DFT results

DFT-HSE06 run on Y2CuGa [Fm-3m] (remark: doubtful: it includes the strain energy of another functional's geometry) finished: formation energy from the elements = -0.51 eV/atom
PET-OMat-S (machine-learned potential) run on Ta₅Nb₃C₈ [#166] finished: incompressibility = 302 GPa
DFT (LDA) run on cubic barium zirconate [#221] finished: theoretical largest gap near E_F = 3.041 eV, theoretical gap between the highest occupied and lowest unoccupied levels = 3.041 eV [experimental value: band gap 5.3 eV (cubic perovskite)]
DFT-PBEsol run on B₈P₂As₂Bi₃Sb [#6] finished: formation energy from the elements = 0.40 eV/atom
HSEsol run on Cs₂TlMnCl₆, (110)-cut slab, film thickness ~8 Å, plane indexed on the ordered lattice, F replacing the outermost Cl atoms finished: net spin moment = 0.40 μB per atom
DFT-PBEsol run on La₃YTe₄O₄ [#5] finished: average volume per atom = 22.2 Å³/atom
PBEsol+SOC run on TaNb₂Co₉ [#166], (0001) surface plane, thickness t = 6.2 Å finished: electronic density of states near the Fermi level (within about 0.2 eV) = 1.085 states/eV per atom, maximum spin magnetic moment on a single atom = 0.962 μB, highest atom-resolved orbital moment m_L in absolute value = 0.044 μB
DFT-HSE06 run on stannite-type Cu₂HgGeTe₄, (100) surface plane, thickness t = 6.1 Å finished: theoretical minimum direct band gap = 1.198 eV
DD-RSH-CAM run on perovskite lanthanum indate, substitutional rhenium impurity at the indium site, 12.5% Re-doped finished: theoretical largest gap near E_F = 2.148 eV, theoretical gap between the highest occupied and lowest unoccupied levels = 2.002 eV, cell spin magnetic moment = 2 μB, maximum spin magnetic moment on a single atom = 1.277 μB
optB88-vdW run on D022 VPt₃ finished: net spin moment = 0.15 μB per atom [experimental value: saturation moment per atom 0.025 μB (4.2 K, high-field magnetization to 150 kOe)]
BEEF-vdW run on NiAuIn2 [P-3m1], (10-10) surface, 7.2 Å film (remark: doubtful) finished: electronic density of states near the Fermi level (within about 0.2 eV) = 0.474 states/eV per atom
r2SCAN+rVV10 run on CaLaNi₄Ge₂ [#187], (11-20) surface plane, thickness t = 10.2 Å (remark: doubtful: it includes the strain energy of another functional's geometry) finished: surface energy per unit area = 1.59 J/m2